Calculated properties

[DFT-PBEsol] Zr₂HfSi₃O₁₂ in P2: formation energy per atom = -3.02 eV/atom
[DFT-r2SCAN] Cu₂HfSc(110) surface in P4/mmm, 6.8 Å thick film: surface formation energy = 1.66 J m-2
[DFT-PBEsol] Mo2WSe3Te3, sheet (remark: doubtful): valence band maximum below the vacuum level = 5.47 eV
[DFT (LDA)] Bi₃SbTe₆ in Pm, freestanding sheet, 1-layer slab: computed energy gap = 0.83 eV
[DFT-PBE] AlInS₃ in R3c, Ti_{In}, 1 out of 6: net spin magnetisation per cell = 1 μB, largest local magnetic moment (spin contribution) = 0.729 μB
[DFT-PBE] fcc scandium, Ag_{Sc}, 1 out of 27 (remark: doubtful: the k-mesh, or the interpolation on it, may be too coarse): density of states within about 0.4 eV of the Fermi energy = 1.767 states/eV per atom
[DFT-r2SCAN] Ge₂N₂O in Cmc2₁, H_{O}, dopant: H, 25%: net spin magnetisation per cell = 1 μB, largest local magnetic moment (spin contribution) = 0.194 μB
[RPBE] half-Heusler RuTaSb, Ru_{Sb}[0], 24-atom supercell, elemental reference states (remark: doubtful: it includes the strain energy of another functional's geometry): formation energy E_f = 3.52 eV
[PW91] K2NiF4-type dibarium stannate(001) surface, 13.2 Å thick film: E_vac − E_CBM = 1.21 eV
[DFT-PBE] Pb₂Nb in P6₂22: density of states within about 0.4 eV of the Fermi energy = 0.615 states/eV per atom
[PET-OMAD-S (machine-learned potential)] ordered Cd₀.₅Hg₀.₅Te in P4̄m2: V/N = 34.4 Å³ per atom
[DFT-PBEsol] diindium pentatelluride(100) surface in I4/m, 12.0 Å thick film: surface formation energy = 0.24 J m-2
[DFT-PBE] PtPd₃Ge₂Si₂ in Pm: average nearest-neighbor distance around Pt (CN = 10) = 2.716 Å, average nearest-neighbor distance around Pd (CN = 10) = 2.729 Å
[PET-OMAD-S (machine-learned potential)] AlInSbAs in P3m1, Cd_{In} (next to 3 As and 1 Sb), 1 out of 9: substitutional energy = 0.35 eV
[HSE06@PBE] zinc-blende ZnTe(110) surface, 6.6 Å thick film: valence band maximum below the vacuum level = 5.75 eV [observed: ionisation energy = 5.76 eV ((110) face)]
[DFT (LDA)] C15b Laves phase Ni₄MgCa, Au_{Ni}, 1 out of 16: density of states within about 0.4 eV of the Fermi energy = 0.867 states/eV per atom
[RPBE] diamond cubic elemental silicon(111) surface in Fd3̄m, d_slab = 18.9 Å, hydrogen termination: computed smallest valence-to-conduction band gap at the same k-point = 1.524 eV [observed: bulk Si (Fd-3m): smallest direct gap = 3.4 eV (298 K, at Γ)]
[rSCAN] rutile TiO2 in P42/mnm, (110) surface, 16.2 Å film (remark: doubtful: it includes the strain energy of another functional's geometry): surface formation energy = 0.86 J m-2 [observed: TiO2 (rutile, P42/mnm): mean surface energy = 2.2 J/m² (surface enthalpy)]
[DFT-PBEsol] trigonal lithium metaniobate(112̄0) surface, 10.1 Å thick film: E_vac − E_CBM = 3.84 eV [observed: LiNbO3 (R3c): electron affinity = 1.5 eV]
[r²SCAN+D3(BJ)] ordered InSe₀.₇₅S₀.₂₅ in Cm: a-axis length = 16.91 Å, cell length b = 3.985 Å, unit-cell edge length c = 6.898 Å, density ρ = 5.253 g/cm^3, average nearest-neighbor distance = 2.600 Å, β (conventional cell) = 97.77 deg
[SevenNet-l3i5 (machine-learned potential)] zinc-blende gallium(III) antimonide in F4̄3m, Vac_{Ga}[0], Ga-rich case, periodic cell with 32 atoms: formation energy E_f = 1.10 eV
[DFT-PBEsol] Mn₂CrO₆, Sb_{Cr} in a sheet, 1 out of 4: net spin magnetisation per cell = 31 μB, largest local magnetic moment (spin contribution) = 2.881 μB
[DFT-PBEsol] In₃PAsSb in P3m1, S_{As} (site 2 of 2), dopant: S, 25%: a-axis length = 4.391 Å, unit-cell edge length c = 21.13 Å, avg. dopant–NN distance (4 neighbors) = 2.627 Å, change in average atomic volume = 0.268 %
[DFT-HSE06] MgO in Fm-3m, (001) surface, 17.0 Å film: valence band maximum below the vacuum level = 6.40 eV [observed: MgO (Fm-3m): ionisation energy = 9.1 eV (UPS)]